(11-20) GaAlNAs surface [P3m1], slab thickness = 3.6 Å
functional: PBE
theoretical lowest direct bandgap: 2.267 eV

(110) bcc Mo surface, slab thickness = 6.7 Å
functional: PBE
DOS within ~0.2 eV of EF: 1.029 states/eV per atom

CoCuSi₄ [R-3m], substitutional Ag impurity at the Cu site, substitution level 1/4
functional: vdW-DF-C09
remark: doubtful: it includes the strain energy of another functional's geometry
substitution energy: 1.40 eV

(10-11) Rb₂CO₃ surface [P6₃/mcm], slab thickness = 4.1 Å
functional: r2SCAN
average nearest-neighbour interatomic distance: 1.804 Å
film thickness (nucleus to nucleus): 2.766 Å
closest atom–atom distance: 1.296 Å

fcc Rh
functional: PBEsol
average volume per atom: 13.5 Å³ per atom
experiment: volume 13.75 Å³/atom (diffraction)

(11-20) ordered Cd₀.₅Zn₀.₅Se surface [P3m1], slab thickness = 4.2 Å
functional: PBEsol
electron affinity (EA): 3.71 eV

CuSnO₂ [Pm], neutral Sn vacancy defect (site 3 of 3), 24-atom host supercell, chemical potentials taken from the elemental phases
functional: PBE
remark: doubtful: it includes the strain energy of another functional's geometry
formation energy: 2.37 eV

(111) Fe₃Si surface [Pm-3m], slab thickness = 6.2 Å
functional: PBE
average nearest-neighbour interatomic distance: 2.505 Å
film thickness (nucleus to nucleus): 4.315 Å
closest atom–atom distance: 2.498 Å

β-Si₃N₄, substitutional C impurity at the N site (site 1 of 2), substitution level 1/16
functional: PBE
cell spin magnetic moment: 0.999 Bohr magnetons
highest spin moment of any atom: 0.354 Bohr magnetons

(001) scheelite LaNbO₄ surface, slab thickness = 5.7 Å
functional: PBE0@PBE
electron affinity (EA): 1.36 eV

Sn2GeSi5 [Pm]
functional: MACE-MPA-0 (machine-learned potential)
Voigt–Reuss–Hill shear modulus: 31.25 GPa
Hill-averaged Young's modulus: 82.13 GPa
ω_max(Γ) of the simulation cell: 412.9 1/cm
ΔH_mix relative to Sn₃Si₅ (Pm) and Ge₃Si₅ (Pm): 4.995 meV/atom

HfNbN₂ [P3m1], neutral N vacancy defect, 36-atom host supercell, chemical potentials taken from the elemental phases
functional: SevenNet-0 (machine-learned potential)
formation energy: 2.67 eV

alpha-Ga2O3 [R-3c]
functional: PBE
lattice parameter along the a axis: 5.058 Å
c lattice constant: 13.62 Å
volumetric mass density: 6.188 g cm⁻³
average nearest-neighbour interatomic distance: 1.952 Å
average distance between Ga and its 6 nearest neighbours: 2.028 Å
experiment: a = 4.983, c = 13.423 Å (α, corundum), density 6.44 g/cm³ (alpha)

ordered W₀.₅Mo₀.₅Te₂ [Pmn2₁]
functional: rev-vdW-DF2
ΔHf: -0.16 eV atom⁻¹

CrF2 [P21/c], (010) surface, 6.9 Å film
functional: PBE+U
magnetization M: 1.33 μ_B/atom

ordered Si₀.₅Ge₀.₅ [Pmma]
functional: PBE
Voigt–Reuss–Hill shear modulus: 54.99 GPa
Hill-averaged Young's modulus: 132.2 GPa